SCAN run on γ-sodium ferrite, started as P212121 (remark: not the ground state) finished: maximum atom-resolved spin moment = 4.084 μ_B; vs expt.: NaFeO2 (β, Pna21): ordered moment 4.2 μB (for Fe, 290 K)
RPBE run on Cd3CoS2Se2 (Amm2, #38), no spin finished: ΔE vs. the FM-initialized calculation = 868.5 meV per Co atom
DFT-PBEsol run on trirutile zinc tantalate finished: average volume per atom = 11 Å3/atom; vs expt.: ZnTa2O6 (Pbcn): volume 11.32 Å³/atom (diffraction)
DFT-PBE run on AlBN2 (P-4m2, #115) (remark: without LO-TO splitting) finished: highest phonon wavenumber at q = 0 (without LO–TO splitting) = 925 cm^-1
DFT-PBEsol run on InAl2F9 (indium aluminum fluoride) (P4/mmm, #123), at 3 GPa finished: CBM effective mass = 0.66 mₑ
TPSS run on Ga3AlAs4 (gallium aluminum arsenide) (P3m1, #156), -0.75% uniaxial strain along [0001] finished: calculated energy band gap = 0.7 eV; vs expt.: Ga0.75Al0.25As (alloy, F-43m): band gap 1.81 eV (film, 300 K, direct, reflectivity)
SCAN run on Fe4S3Te (P4mm, #99), +3% biaxial strain in the (001) plane (remark: doubtful) finished: density of states within about 0.2 eV of the Fermi energy = 0.556 states/eV per atom
DFT-PBEsol run on CMoNNb (P3m1, #156), +3% uniaxial strain along [1-100] finished: average volume per atom = 11 Å3/atom
CHGNet 0.3.0 (machine-learned potential) run on In3GaSe4 (indium gallium selenide) (I-42m, #121) (remark: without LO-TO splitting) finished: highest phonon wavenumber at q = 0 (without LO–TO splitting) = 177 cm^-1
DFT-PBEsol run on Sr2ZrSnO6 (Fm-3m) finished: incompressibility = 162 GPa
MACE-MPA-0 (machine-learned potential) run on CoGeNi3Si3 (Pm, #6), +2% biaxial strain in the (001) plane finished: average volume per atom = 13 Å3/atom
DFT-PBEsol run on LuAuGe (P63mc) finished: crystallographic density Dx = 12.64 g/cm³, average distance from each atom to its closest neighbor = 2.707 angstrom, unit cell dimension a = 4.382 angstrom, cell parameter along the c axis = 7.026 angstrom, average nearest-neighbor distance at the 14-coordinate Lu site = 3.151 angstrom; vs expt.: a = 4.378, c = 7.114 Å (X-ray diffraction)
PBE+D3 run on Zn-Cu compound ZnCu (P4mm, #99) (remark: doubtful) finished: density of states within about 0.2 eV of the Fermi energy = 0.237 states/eV per atom
DFT-PBE run on Dy3Os6Ni2B6 (dysprosium osmium nickel boride) (Fmmm, #69) finished: unit cell dimension a = 5.449 angstrom, cell length b = 9.728 angstrom, cell parameter along the c axis = 16.96 angstrom
PET-OMat-S (machine-learned potential) run on RuPdNi2Ge4 (Pm), -1.5% biaxial strain in the (001) plane finished: average volume per atom = 15 Å3/atom
DFT-PBE run on fcc nickel finished: unit cell dimension a = 3.516 angstrom, crystallographic density Dx = 8.966 g/cm³, average distance from each atom to its closest neighbor = 2.487 angstrom, shortest Ni nearest-neighbor distance = 2.487 angstrom; vs expt.: a = 3.52 Å (cubic, 300 K), density 8.9 g/cm³ (cubic, 293 K)
DFT (LDA) run on palladium dioxide (Fm-3m, #225) finished: density of states within about 0.2 eV of the Fermi energy = 0.614 states/eV per atom, average band velocity magnitude at EF = 3.947 10⁵ m/s
DFT-PBEsol run on lithium iridate (C2/m, #12), +2% uniaxial strain along [001] finished: longest O bond length in the first coordination shell = 2.400 angstrom, mean strain normal to the load axis = -0.599 %
PET-OMat-S (machine-learned potential) run on In5PAs2Sb2 (R3m), -3% biaxial strain in the (0001) plane finished: E_strain = 16.16 meV per atom, direction-averaged in-plane stress σip (positive for tension) = -2.815 GPa
GFN1-xTB (tight binding) run on tungsten disulphide, freestanding sheet (remark: without LO-TO splitting) finished: highest phonon wavenumber at q = 0 (without LO–TO splitting) = 450 cm^-1
PET-OMAD-S (machine-learned potential) run on Sn2SiGe3 (P3m1), -0.75% biaxial strain in the (0001) plane finished: average volume per atom = 26 Å3/atom
PBE+D3 run on Cd6S4SeTe (R3, #146) finished: average volume per atom = 27 Å3/atom
DFT-PBEsol run on copper germanium telluride (Cc, #9) finished: average nearest-neighbor distance at the 4-coordinate Te site = 2.575 angstrom
LDA (VWN) run on IIn4SSe2 (Cm, #8), at 2 GPa finished: calculated energy band gap = 0.0 eV
DFT (LDA) run on Ti3IrSi4 (titanium iridium silicide) (Pm, #6), -1.5% uniaxial strain along [100] finished: density of states within about 0.2 eV of the Fermi energy = 0.584 states/eV per atom, E_strain = 2.473 meV per atom, uniaxial stress σ (positive in tension) = -3.669 GPa
DFT-r2SCAN run on Sn2HfTe4Se2, sheet finished: formation energy from the elements = -0.5 eV atom⁻¹
PW91 run on cotunnite-type calcium hydride (Pnma, #62) finished: calculated energy band gap = 3.0 eV
EAM (force field) run on Fe-Co-Pt compound Fe5Co3Pt2 (R-3m, #166) finished: VRH shear modulus G = 78.06 GPa, polycrystalline Young's modulus (Hill) = 210.1 GPa, C11 = 370.7 GPa, C12 = 172.3 GPa, C13 = 139.9 GPa, C33 = 397.6 GPa
DFT-PBEsol run on CoNiGe4 (R-3m) finished: average volume per atom = 15 Å3/atom
DFT-PBE run on BaSrHfTiO6 (P4/nmm), -2.25% biaxial strain in the (001) plane finished: calculated energy band gap = 1.8 eV
r2SCANh run on boron nitride (Fmm2, #42) finished: calculated energy band gap = 4.7 eV; vs expt.: BN (phase not stated): band gap 6.4 eV (300 K, indirect)
GFN1-xTB (tight binding) run on SnGe (tin germanide) (I-4m2, #119), +2.4% uniaxial strain along [110] finished: average volume per atom = 20 Å3/atom